formula  symmetry  case  observed  functional  result
SnO2  R32  -  SnO2 (P42/mnm): shear modulus = 101.7 GPa, Young's modulus = 262 GPa (single crystal, Voigt-Reuss-Hill average of ultrasonic elastic constants)  PET-OMat-S (machine-learned potential)  isotropic shear modulus μ (Hill approximation) 8.90 GPa; polycrystalline Young's modulus (Hill) 23.82 GPa; elastic constant C11 28.65 GPa; elastic constant C12 12.37 GPa; elastic constant C13 24.62 GPa; elastic constant C33 80.28 GPa
HfNiLi2S4  P2/m  -  -  DFT-PBE  isotropic shear modulus μ (Hill approximation) 27.68 GPa; polycrystalline Young's modulus (Hill) 70.10 GPa
TiCo2RuSi8  P4/mmm  -  -  SevenNet-l3i5 (machine-learned potential)  isotropic shear modulus μ (Hill approximation) 33.81 GPa; polycrystalline Young's modulus (Hill) 94.05 GPa; elastic constant C11 203.7 GPa; elastic constant C12 92.01 GPa; elastic constant C13 126.1 GPa; elastic constant C33 199.6 GPa
ZrSSe  P-3m1  -  -  rev-vdW-DF2  isotropic shear modulus μ (Hill approximation) 24.43 GPa; polycrystalline Young's modulus (Hill) 59.46 GPa; elastic constant C11 117.3 GPa; elastic constant C12 22.61 GPa; elastic constant C13 9.41 GPa; elastic constant C33 41.03 GPa
TiSiC2  R3m  -  -  PET-MAD-S 1.6+D3(BJ) (machine-learned potential)  isotropic shear modulus μ (Hill approximation) 100.9 GPa; polycrystalline Young's modulus (Hill) 256.8 GPa; elastic constant C11 373.2 GPa; elastic constant C12 99.76 GPa; elastic constant C13 92.63 GPa; elastic constant C33 375.7 GPa
In2PAs  R3m  -  -  GFN1-xTB (tight binding)  isotropic shear modulus μ (Hill approximation) 19.20 GPa; polycrystalline Young's modulus (Hill) 52.07 GPa; elastic constant C11 89.76 GPa; elastic constant C12 48.27 GPa; elastic constant C13 42.36 GPa; elastic constant C33 95.90 GPa
Zr2CaBaO6  P4/mmm  in the unit cell of BaSrZr2O6  -  DFT-r2SCAN  isotropic shear modulus μ (Hill approximation) 84.21 GPa; polycrystalline Young's modulus (Hill) 214.1 GPa; elastic constant C11 314.2 GPa; elastic constant C12 81.47 GPa; elastic constant C13 74.41 GPa
GaAlNP  Pmm2  -  -  DFT-PBEsol  isotropic shear modulus μ (Hill approximation) 64.32 GPa; polycrystalline Young's modulus (Hill) 164.0 GPa; isotropic Poisson ratio (VRH) 0.275; estimated Vickers hardness (empirical correlation) 9.712 GPa; longitudinal sound speed in the polycrystalline material 7.288 km s⁻¹; polycrystalline transverse sound velocity 4.060 km s⁻¹